Computed values

When L21 CuAuZn2 is calculated with GGA-PBEsol, the V/N is 13.9 Å³ per atom. As measured, it has a volume of 14.26 Å³/atom (diffraction). We ran r2SCAN meta-GGA on SrSi(PO4)2 (C2/m) and found that its V/N is 11.7 Å³ per atom. When thallium indium disulfide-III is calculated with r2SCAN meta-GGA, the optical permittivity ε_opt is 8.92. When TlInS2 (C2/c) is measured, the electronic permittivity is 6.55 (in the basal plane, 300 K, Wemple-DiDomenico fit to the visible and near-infrared index). When KBrCl2 (Pbca) is calculated with a fit to the RPA's screening (on r2SCAN's bands), the screening parameter μ is 1.23 Å⁻¹. When CaPd3B (Pm-3m) is calculated with r2SCAN meta-GGA, the formation energy from the elements is -0.56 eV atom⁻¹. When CsCuS (Cmcm) (element: Cu) is calculated with PBEsol, harmonic, the PBEsol frequency of the lowest zone-center optical mode (imaginary shown as negative) is 32 1/cm, the PBEsol maximum zone-center phonon frequency without the nonanalytic term is 425 1/cm, the lowest phonon frequency at cell-doubling q-points (PBEsol, negative if imaginary) is -16 1/cm, the PBEsol frequency of the most unstable phonon mode (negative, or 0 if no mode is unstable) is -16 1/cm and the highest phonon frequency calculated with PBEsol is 433 1/cm. We ran r2SCAN meta-GGA on LiBa4Sb3O12 (Im-3m) and found that its wave-like tunneling fraction of the lattice thermal conductivity at 300 K from the Boltzmann transport equation with r2SCAN is 21 %, its κL,max/κL,min at 300 K (r2SCAN, BTE) is 1.00, its minimum over directions of the lattice thermal conductivity κl at 300 K from r2SCAN Boltzmann transport is 2.29 W/(m K), its average phonon broadening relative to mode frequency at 300 K from the BTE with the r2SCAN functional is 5.4 %, its phonon thermal conductivity κph in the direction where it is highest, from the Boltzmann equation with r2SCAN at 300 K is 2.29 W/(m K) and its phonon mean-free-path at a normalised accumulated thermal conductivity of 0.5 at 300 K (Peierls–Boltzmann equation, r²SCAN) is 11.6 nm. We ran r2SCAN meta-GGA on NbNiP2 (P6_3/mmc) and found that its net magnetic moment μ is 0.00 μB/atom. When indium selenide chloride (P2_1/m) is calculated with r2SCAN+rVV10, the hole effective mass in the heaviest direction is 8.67 m₀, the energy separation to the next band at the valence band maximum is 0.33 eV, the smallest splitting between the lowest and next conduction bands near the conduction band minimum is 0.00 eV, the minimum splitting between the top two valence bands near the VBM is 0.25 eV and the mean conduction-band effective mass parallel to the layers is 0.43 m₀. When Li3WO3N (R3m) is calculated with HSE06 hybrid DFT, the theoretical energy band gap is 5.70 eV. When SrRhIr (Imma) is calculated with anisotropic Eliashberg theory in PBEsol, the superconducting critical temperature Tc (anisotropic Migdal–Eliashberg) is 13.2 K. We ran GGA-PBE on ReAlSi (P4/mmm) and found that its V/N is 13.7 Å³ per atom.